Computed values

LDA gives orthorhombic HfZrNb3CN4 (space group Imm2, orthorhombic) a calculated band gap of 0.00 eV.
PBE gives Bi2O2S (space group I4/mmm) a calculated band gap of 0.75 eV.
PBE0 gives InTaS2Se2 (space group Pm) (+1% biaxial strain in the (100) plane) a calculated band gap of 1.38 eV.
PBE predicts that monoclinic Ca2CdZnO4 (space group Pm, monoclinic) has an average electron effective mass of 0.34 mₑ.
LDA gives trigonal Ge2Sc2Te5 (space group P-3m1, trigonal) ((0001)-plane biaxial strain: +2%, cell clamped out of plane) a calculated band gap of 0.67 eV.
PBEsol gives orthorhombic Sr2HfZrO6 (space group Pmma, orthorhombic) (remark: doubtful) a reciprocal of the direction-averaged inverse hole effective mass of 2.250 mₑ.
PBEsol gives monoclinic NbNiGe2Si2 (space group C2, monoclinic) (pressure: 20 GPa) an electronic density of states near the Fermi level (within about 0.2 eV) of 0.623 states/eV per atom.
r2SCAN gives cubic elemental tin (space group Fm-3m, cubic) an electronic density of states near the Fermi level (within about 0.2 eV) of 0.505 states/eV per atom and an average Fermi velocity of 15.62 10⁵ m/s.
PBE+SOC gives orthorhombic strontium titanium trioxide (space group Amm2, orthorhombic) a V/N of 12.3 Å^3/atom. When SrTiO3 (Pm-3m) is measured, the volume is 11.91 Å³/atom (diffraction).
PBEsol predicts that an ultrathin sheet of Ge2SSe has an a-axis length of 3.849 Å, a cell parameter along the b axis of 4.043 Å, an average nearest-neighbor distance of 2.443 Å and a distance between the outermost atomic planes of 2.492 Å.
SevenNet-0 (machine-learned potential) predicts that fluorite-type scandium(II) hydride has a V/N of 9.1 Å^3/atom. Experiment gives ScH2 (Fm-3m) a volume of 9.12 Å³/atom (diffraction).
BLYP gives TaVSiGe (space group Pmm2) a V/N of 16.2 Å^3/atom.
LDA gives GeSnS2 (space group P4mm) a minimum optical phonon frequency ω_min at the Γ point (imaginary modes negative) of -28.45 cm^-1.
SevenNet-l3i5 (machine-learned potential) predicts that Ge3SiO8 (space group P2/m) has a formation enthalpy of -1.84 eV atom⁻¹.
PBE gives MgCdSSe (space group P3m1) (-2.4% biaxial strain in the (10-10) plane, other dimensions held) a calculated direct band gap of 1.466 eV.
PBE gives orthorhombic Sn2GeSiO8 (space group Cmmm, orthorhombic) (+1.5% isotropic strain within the (001) plane) a strain energy E_s of 4.741 meV atom⁻¹ and a mean biaxial stress (tension positive) of 4.593 GPa.
PBEsol gives GeSiC2 (space group Pmm2) an a-axis length of 2.558 Å, a cell parameter along the b axis of 3.437 Å, a density of 4.455 g/cm3 and an average nearest-neighbor distance of 1.775 Å.
PBE0@PBE predicts that wurtzite LiF (space group P63mc) (+2% biaxial strain in the (11-20) plane, other dimensions held) has a calculated direct band gap of 10.45 eV. In experiments on unstrained LiF (Fm-3m), the band gap is 13.7 eV (single crystal, optical absorption).
PET-OMat-S (machine-learned potential) gives hexagonal copper monoxide (space group P63mc, hexagonal) (remark: without LO-TO splitting) a top zone-centre optical mode of 456 cm^-1. When CuO (monoclinic (tenorite), C2/c) is measured, the highest zone-centre phonon is 625 cm⁻¹ (powder, 300 K, Raman spectroscopy).
r2SCAN predicts that cubic scandium(III) nitride (space group Fm-3m, cubic) has a ν_H of 0.188, a polycrystalline longitudinal sound velocity of 10.14 km s⁻¹, a polycrystalline transverse sound velocity of 6.285 km s⁻¹ and an elastic-constant Debye temperature T_D of 915.3 K. When ScN (Fm-3m) is measured, the Debye temperature is 721 K.
r2SCAN predicts that Heusler TiRu2Al (space group Fm-3m, cubic) has an electronic density of states near the Fermi level (within about 0.2 eV) of 0.855 states/eV per atom, an average Fermi velocity of 3.417 10⁵ m/s, a G_VRH of 100.9 GPa, a Hill-averaged Young's modulus of 263.4 GPa, an elastic stiffness coefficient c11 of 364.4 GPa and an elastic stiffness coefficient c12 of 156.9 GPa.
PET-OMat-S (machine-learned potential) gives full-Heusler FeCo2Si a polycrystalline longitudinal sound velocity of 6.016 km s⁻¹, a polycrystalline transverse sound velocity of 2.956 km s⁻¹ and an elastic-constant Debye temperature T_D of 443.2 K.
LDA predicts that trigonal MnFe5Se6 (space group P-3m1, trigonal) (+1.2% isotropic strain within the (0001) plane) has a lattice strain perpendicular to the (0001) planes of -1.057 %.
vdW-DF gives B8 baria (uniaxial strain ε = -2.4% along [1-100]) a calculated band gap of 2.50 eV. In experiments on unstrained BaO (Fm-3m), the band gap is 3.8 eV.
PET-OMat-S (machine-learned potential) gives tetragonal SnWTe8 (space group P422, tetragonal) an elastic stiffness coefficient c44 of 1.93 GPa.
PBE+U gives hexagonal Eu2RuGe3 (space group P63/mmc, hexagonal) an a-axis length of 8.664 Å and a lattice parameter c of 8.583 Å.
PET-MAD-S 1.6 (machine-learned potential) predicts that hexagonal Zr4AlN3 (space group P63/mmc, hexagonal) has an elastic stiffness coefficient c44 of 130.2 GPa.
TPSS predicts that hexagonal V2STe2 (space group P-6m2, hexagonal) (AFM, alternating (11-20) planes) has a magnetic moment per atom of 0.00 μB per atom.
EAM (force field) gives CoAgCu (space group P3m1) an elastic stiffness coefficient c44 of 33.84 GPa, a ν_H of 0.368, a polycrystalline longitudinal sound velocity of 4.458 km s⁻¹, a polycrystalline transverse sound velocity of 2.037 km s⁻¹ and an elastic-constant Debye temperature T_D of 285.7 K.
PW91 predicts that monoclinic InBAlAs3 (space group Cm, monoclinic) has a calculated direct band gap of 0.503 eV.
MS2 predicts that tetragonal Pb4SnSe5 (space group I4/mmm, tetragonal) (remark: doubtful: it includes the strain energy of another functional's geometry) has a formation enthalpy of -0.51 eV atom⁻¹.
PBE+D3(BJ) predicts that trigonal LiSbO2 (space group P3m1, trigonal) has a V/N of 15.0 Å^3/atom.